DFT results

Within r²SCAN+rVV10, CrK4Se2Cl3 (#156) is found to have a volume of 26.5 A^3/atom.
Within rev-vdW-DF2, GeBrCl (#99) is found to have a mass per unit volume of 3.47 g/cm3.
Within DFT-r2SCAN, MoNpB4 (#55) is found to have a volume of 10.7 A^3/atom.
tungsten oxytrichloride (#71) was studied in r²SCAN+rVV10, where its mass per unit volume equals 4.56 g/cm3, its decomposition energy ΔEd (compound minus competing phases) equals 8 meV per atom and its crystal binding energy relative to isolated atoms equals 4.51 eV per atom.
Within DFT-PBE, titanite-type CaSi2O5 (C2/c) is found to have an enthalpy of formation of -2.83 eV per atom. When CaSi2O5 (P-1) is measured, the formation enthalpy is -2483 kJ/mol (by high-temperature oxide melt calorimetry).
OsTiSrKO6 (#70) was studied in r²SCAN+U, where its magnetization M equals 0.00 μB per atom.
Within DFT-PBE, HfTa2V6 (Imma) is found to have an enthalpy of formation of -0.06 eV per atom.
Within PBE0, dipotassium sodium hexafluoroaluminate (#225) is found to have a volume of 13.6 A^3/atom. When it is measured, the volume is 13.36 Å³/atom (diffraction).
Within DFT-PBE, ScSI (#156) is found to have a volume of 31.7 A^3/atom.
Bi2Ge5Te8 (#164) was studied in r²SCAN+rVV10, where its magnetization M equals 0.00 μB per atom.
AgLi3Te4F20 (#82) was studied in DD-r²SCANH with spin-orbit coupling, where its DD-r2SCANH minimum direct gap minus fundamental gap equals 0.00 eV.
CuSc5As3 (#193) was studied in DFT-PBE, where its enthalpy of formation equals -0.92 eV per atom.